Simulation summary

Formula	Symmetry	System	Functional	Remark	Result	experiment
CdAl4	R-3m	-	GGA-PBE	-	average DOS within approximately ±0.2 eV of the Fermi level 0.422 states/eV per atom	-
FeNi2ZnAl2	Pm	+1% strain applied along the [001] axis	GGA-PBE	-	V/N 12.1 Å³/atom	-
paraelectric LiTaO3	-	-	PBE0@PBE	-	calculated bandgap energy 5.82 eV	LiTaO3 (R3c): band gap 4.53 eV (powder, diffuse reflectance)
GaAl3B2As6	Cm	-	revPBE	-	me* 0.22 m0	-
Ga5PAs2Sb2	R3m	at p = 1.5 GPa	PET-OMAD-S (machine-learned potential)	-	V/N 23.8 Å³/atom	-
Sr3AlNbO7	I4mm	-0.5% (001) biaxial strain	MACE-MPA-0 (machine-learned potential)	-	ΔE vs. the undeformed cell 0.377 meV atom⁻¹; average in-plane stress (σxx + σyy)/2 (tensile > 0) -0.864 GPa	-
CoPtPd2Si4	Pm	-1% uniaxial strain along [010]	DFT-LDA	-	average DOS within approximately ±0.2 eV of the Fermi level 0.277 states/eV per atom	-
Na2Sn2O5	P4/mmm	-	GGA-PBE	-	crystallographic density Dx 4.713 g/cm³; mean nearest-neighbor separation 2.167 Å; unit-cell parameter a 3.943 Å; c lattice constant 8.236 Å; average distance from the Sn site to its 5 nearest neighbors 2.023 Å	-
TiSiO4	F-43m	-	LAK	-	E_form -3.14 eV atom⁻¹	-
rutile TiO2	P42/mnm	-	GGA-PBE	-	bulk modulus B0 208 GPa	bulk modulus 215 GPa (rutile)
CuAu-ordered Ga2PAs	-	-	DFT-LDA	-	E_form -0.37 eV atom⁻¹	-
Cd3SiO5	P4/nmm	+0.5% (001) biaxial strain	GGA-PBEsol	-	strain perpendicular to the (001) plane -0.640 %	-
tetragonal PtS	-	+1.5% biaxial strain parallel to (001), zero out-of-plane strain	GFN1-xTB (tight binding)	doubtful: it relaxed to a cell whose proportions differ from the given one's by over 8%	lowest Γ-point phonon frequency excluding acoustic modes (imaginary reported as negative) 75.76 cm^-1	-
LiCaGaAs2	P3m1	-	GGA-PBE	-	lowest Γ-point phonon frequency excluding acoustic modes (imaginary reported as negative) 92.21 cm^-1	-
Ti3C2Si	P6_3/mmc	-0.75% (11-20) biaxial strain	GGA-PBE	-	unit-cell parameter a 3.059 Å; c lattice constant 17.59 Å; crystallographic density Dx 4.532 g/cm³; mean nearest-neighbor separation 2.197 Å; minimum first-shell coordination distance d_min of C 2.081 Å; largest C–ligand distance in the first coordination shell 2.187 Å	unstrained Ti3C2Si (P63/mmc): a = 3.07, c = 17.67 Å, density 4520 kg/m³
KYGa2Sb2	Pmm2	at p = 3 GPa	r²SCAN	-	average DOS within approximately ±0.2 eV of the Fermi level 0.309 states/eV per atom	-
MoS2	-	isolated sheet	DFT-LDA	-	E_vac − E_CBM 4.22 eV	-
KNaSe	P4/nmm	-	r²SCAN	-	bulk modulus B0 21 GPa	-
CdZn4S5	I-4m2	-	GGA-PBE	-	reciprocal of the direction-averaged inverse hole effective mass 0.377 m0; G_VRH 23.91 GPa; E_Hill 63.67 GPa; c11 106.0 GPa; c12 31.67 GPa	-
ScInSe2Te	-	isolated sheet	r2SCAN+D3(BJ)	-	lowest Γ-point phonon frequency excluding acoustic modes (imaginary reported as negative) 11.68 cm^-1	-
GaS	-	sheet, +4.5% biaxial strain in its plane	GGA-PBEsol	doubtful	reciprocal of the direction-averaged inverse hole effective mass 1.748 m0	-
B4 MgO	-	-1% (10-10) biaxial strain	PET-OMAD-S (machine-learned potential)	-	V/N 11.8 Å³/atom	unstrained MgO (Fm-3m): volume 9.34 Å³/atom (300 K, diffraction)
GaAl2Sb2As	P3m1	+1% (10-10) biaxial strain	GGA-PBE	-	ΔE vs. the undeformed cell 1.592 meV atom⁻¹; average in-plane stress (σxx + σyy)/2 (tensile > 0) 0.919 GPa	-
Sc3BPb	Pm-3m	-	GGA-PBE	-	unit-cell parameter a 4.684 Å; crystallographic density Dx 5.703 g/cm³; mean nearest-neighbor separation 2.536 Å	a = 4.622 Å (antiperovskite)
PdInSn	Amm2	-	GGA-PBEsol	-	calculated bandgap energy 0.00 eV	-
InBN2	R3m	-	PET-OMat-S (machine-learned potential)	-	c11 -212.0 GPa; c12 532.2 GPa; c13 103.6 GPa; c33 490.1 GPa; c44 43.22 GPa	-
Li2TaNbO6	R-3	-	AM05	-	me* 0.61 m0	-
wilkmanite (Ni3Se4)	C2/m	-	DFT-LDA	-	average DOS within approximately ±0.2 eV of the Fermi level 0.579 states/eV per atom	-
CrFeNiZn	P4mm	-	PW91	-	V/N 12.9 Å³/atom	-
ZrTiCoSi2	I-4m2	-	DFT-LDA	-	average DOS within approximately ±0.2 eV of the Fermi level 1.213 states/eV per atom; largest atomic spin magnetic moment 0.001 μ_B	-
Janus SnSSe	P3m1	at p = 2 GPa	PBE+D3	-	calculated bandgap energy 0.48 eV	SnSSe (alloy, P-3m1): band gap 1.59 eV (nanostructure, diffuse reflectance)
Ca2SrSnF8	P4mm	-	PBE+D3(BJ)	-	V/N 15.4 Å³/atom	-